Calculated properties

CaMg₃Te₈ (R3̄, rhombohedral) by r²SCAN → crystal density 5.038 g/cm3, mean NN distance 2.849 Å, length of lattice vector a 10.18 Å, c lattice constant 12.50 Å, mean Mg–neighbor distance (6 nearest neighbors) 2.977 Å, mean Ca–neighbor distance (6 nearest neighbors) 3.161 Å
PbSi₅Ge₄C₂ (Cm, monoclinic) by r²SCAN → crystal density 4.910 g/cm3, mean NN distance 2.139 Å, length of lattice vector a 16.42 Å, lattice constant b 3.733 Å, c lattice constant 7.488 Å, cell angle beta (conventional cell) 102.6 °
In₅Al₂GaTe₈ (C2, monoclinic) by r²SCAN → crystal density 5.538 g/cm3, mean NN distance 2.773 Å, length of lattice vector a 12.09 Å, lattice constant b 7.032 Å, c lattice constant 12.12 Å, cell angle beta (conventional cell) 90.01 °
InGaAl₂Se₂S₄ (Pm, monoclinic) by GGA-PBEsol → crystal density 3.635 g/cm3, mean NN distance 2.342 Å, length of lattice vector a 5.838 Å, lattice constant b 3.698 Å, c lattice constant 11.10 Å, cell angle beta (conventional cell) 90.44 °
AlInGa₂SbAs₃ (Pm, monoclinic) by GGA-PBEsol → crystal density 5.116 g/cm3, mean NN distance 2.493 Å, length of lattice vector a 6.852 Å, lattice constant b 4.149 Å, c lattice constant 7.168 Å, cell angle beta (conventional cell) 90.01 °
spinel CoCr2O4 (Fd-3m) by GGA-PBE (remark: not the ground state) → crystal density 5.072 g/cm3, mean NN distance 1.992 Å, length of lattice vector a 8.408 Å, mean Cr–neighbor distance (6 nearest neighbors) 2.012 Å [experiment: density = 5.26 g/cm³ (spinel, X-ray density), a = 8.332 Å (powder)]
ZnCdAs₄ (F222, orthorhombic) by GGA-PBEsol → crystal density 5.844 g/cm3, mean NN distance 2.496 Å, mean Cd–neighbor distance (4 nearest neighbors) 2.698 Å, mean Zn–neighbor distance (4 nearest neighbors) 2.513 Å
Cd3HgSeS3 (Pm) by GGA-PBE → crystal density 5.466 g/cm3, mean NN distance 2.580 Å, length of lattice vector a 6.927 Å, lattice constant b 4.250 Å, c lattice constant 7.357 Å, cell angle beta (conventional cell) 90.03 °